Calculated properties

MgPbS2 (Pmmn) | MACE-MPA-0 (machine-learned potential) | volume 22.6 A^3/atom
quartz-type germanium dioxide | PET-MAD-S 1.6 (machine-learned potential) | volume 13.7 A^3/atom; vs observed: volume 13.54 Å³/atom (298 K, diffraction)